Simulation summary

Compound, Space group, System, Method, V/N [Å3/atom], observed
Sr3Ru2O7, I4/mmm, -2.25% uniaxial strain along [110], PBE, 13.3, unstrained Sr3Ru2O7 (I4/mmm): volume = 12.96 Å³/atom (diffraction)